Simulation summary

When bulk Bi2Te2Se (R-3m) is measured, the band gap is 0.3 eV. At the HSE06 level, a (010) slab of Bi2Te2Se (space group P2_1/m) (10.8 Å film) (remark: doubtful: the cell's symmetry or starting geometry may have kept it from a lower structure) shows a calculated band gap of 0.7 eV.
According to PET-OMat-S (machine-learned potential), Mn2TiO6 (space group P-31m) (remark: not the ground state) has a frequency of the lowest Γ-point optical mode (negative values denote imaginary frequencies) of 184.2 cm⁻¹.
According to GGA-PBEsol, Ga2AlZn3Hf (space group C2/m) has a density of states within about 0.4 eV of the Fermi energy of 0.301 states/eV per atom, a polycrystalline shear modulus in the Voigt-Reuss-Hill approximation of 52.59 GPa, a polycrystalline Young's modulus (Hill) of 131.8 GPa, an ω_max(Γ) of the simulation cell of 338.2 cm⁻¹, an energy relative to the composition-weighted average of HfZn3Ga3 and HfZn3Al3 in their R-3m forms of -4.329 meV atom⁻¹ and a ν_H of 0.253.
At the PET-OMAD-S (machine-learned potential) level, a neutral Se vacancy (site 2 of 4) in Cd4ZnSe4Te (space group Cm) (30-atom cell, from the pure elements) shows an E_f of 2.6 eV.
According to GGA-PBEsol, Bi2Y8Te3S3 (space group C2/m) has a density of states within about 0.4 eV of the Fermi energy of 0.405 states/eV per atom and an energy relative to the composition-weighted average of Y4BiTe3 and Y4BiS3 in their Cmmm forms of 67.92 meV atom⁻¹.
At the r2SCAN+rVV10 level, a (110) slab of Al3Ni2Pd (space group P4/mmm) (8.2 Å film) shows a surface energy σ of 1.8 J/m².
According to r2SCAN+SOC, a neutral missing Sn atom (VSn) in BiSnAg4 (space group F-43m) (24-atom cell, from the pure elements) (remark: doubtful: it includes the strain energy of another functional's geometry) has an E_f of 0.2 eV.
At the HSE06+D3(BJ) level, Cl substituting for Se in HfSnS3Se (space group P-1) (1 in 4) (remark: doubtful: it includes the strain energy of another functional's geometry) shows a substitution energy E_sub of -0.3 eV.
According to r²SCAN, a (10-10) slab of NiHfGe (space group P6_3mc) (10.6 Å film) has a density of states within about 0.2 eV of the Fermi energy of 0.586 states/eV per atom.
According to r²SCAN, InKGe2O6 (space group C2/c) has a length of lattice vector a of 10.35 Å, a lattice parameter b of 9.528 Å, a unit cell dimension c of 5.636 Å, a calculated density of 4.891 g/cm3, a mean nearest-neighbor separation of 1.876 Å and a β (conventional cell) of 105.0 deg.
At the r²SCAN level, half-Heusler BiMgLi shows a V/N of 26 Å3/atom.
According to HSE06, the (110) surface of Ba8Ca (space group I4/mmm) (9.0 Å film) (remark: doubtful: it includes the strain energy of another functional's geometry) has a surface energy σ of 0.3 J/m².
In the lab, undoped In2Ba3O6 (tetragonal, I4/mmm) shows a band gap of 2.8 eV (powder). At the HSE12s level, a Sr-for-Ba substitution (SrBa) (22-fold site) in In2Ba3O6 (space group I4/mmm) (1 in 9) shows a calculated widest gap in the density of states around E_F of 2.315 eV and a calculated energy of the lowest unoccupied state relative to the highest occupied state of 2.315 eV.
At the revTPSS level, a Si-for-Pb substitution (SiPb) (2-fold site) in Pb3Au (space group I-42m) (8.33% Si) shows a density of states within about 0.4 eV of the Fermi energy of 0.462 states/eV per atom.
According to HSE12, a (100) slab of Ga2InAs2Sb (space group I-4m2) (6.3 Å film) has an electron affinity of 4.4 eV.
According to GGA-PBEsol, Nb2GaN (space group P63/mmc) has a formation energy per atom of -0.8 eV atom⁻¹.
At the GGA-PBEsol level, the (110) surface of ZnV2O6 (space group Amm2) (3.7 Å film) shows an electron affinity of 5.0 eV.
At the r²SCAN level, a neutral missing Nb atom (VNb) (site 7 of 7) in W3Nb13 (space group Amm2) (32-atom cell, Nb-rich) shows an E_f of 2.9 eV.
At the GGA-PBEsol level, Au8TaSc (space group P4/m) shows a density of states within about 0.4 eV of the Fermi energy of 0.373 states/eV per atom, a polycrystalline shear modulus in the Voigt-Reuss-Hill approximation of 48.13 GPa, a polycrystalline Young's modulus (Hill) of 132.3 GPa, an ω_max(Γ) of the simulation cell of 228.5 cm⁻¹, an energy relative to the composition-weighted average of TaAu4 and ScAu4 in their I4/m forms of -26.35 meV atom⁻¹ and a ν_H of 0.374.
According to GGA-PBEsol, a (100) slab of stannite CdCu2GeS4 (8.2 Å film) has an E_vac − E_VBM of 5.7 eV.
According to SG4, a Nb-for-Ti substitution (NbTi) (site 2 of 2) in GaTi4C2As (space group P-6m2) (1 in 16) has a density of states within about 0.4 eV of the Fermi energy of 0.467 states/eV per atom.
According to HSE06, a (100) slab of CuAg2Mg (about 10 Å thick ({110} on the underlying tetragonal axes), with Pd for the outermost Ag) has a calculated band gap of 0.0 eV.
At the HSE06 level, CdPb4S5 (space group I4/m) shows a calculated direct band gap of 1.506 eV and a hole eff. mass (directional harmonic avg.) of 0.344 m₀.
At the r²SCAN level, Al4Fe2Sc (space group I4/mmm) shows a length of lattice vector a of 6.442 Å and a unit cell dimension c of 5.003 Å.